Simulation summary

compound & symmetry & case & method & theoretical band gap [eV] & measured \\
\hline
As2 Mg4 P1 Rb1 & No. 123 & lattice fixed to that of CsMg$_{4}$PAs$_{2}$ & DFT (PBEsol) & 1.23 & - \\
Hf2 N1 Sc1 & No. 194 & +2.4% uniaxial strain parallel to [11-20] & hybrid DFT (HSE06) & 0.00 & - \\
Ca2 Pd1 Sn3 & No. 8 & - & hybrid DFT (HSE06) & 0.00 & - \\
β-TeO$_{3}$ & - & at 6 GPa & hybrid DFT (HSE06) & 3.23 & TeO3 (VF3-type rhombohedral (phase I, beta-TeO3), R-3c) at ambient pressure: band gap 3.25 eV (powder) \\
Cu2Zn4GeSi & P-6m2 & - & hybrid DFT (HSE06) & 0.00 & - \\
Ir1 Na1 S2 & No. 166 & - & r2SCAN+SOC & 1.38 & - \\
Ge1 Nb1 Ti1 & No. 25 & - & PBEsol+SOC & 0.00 & - \\
Cd1 Se1 & No. 160 & - & r2SCAN+D3(BJ) & 1.09 & Cd1 Se1 (hexagonal, P63mc): band gap 1.7 eV \\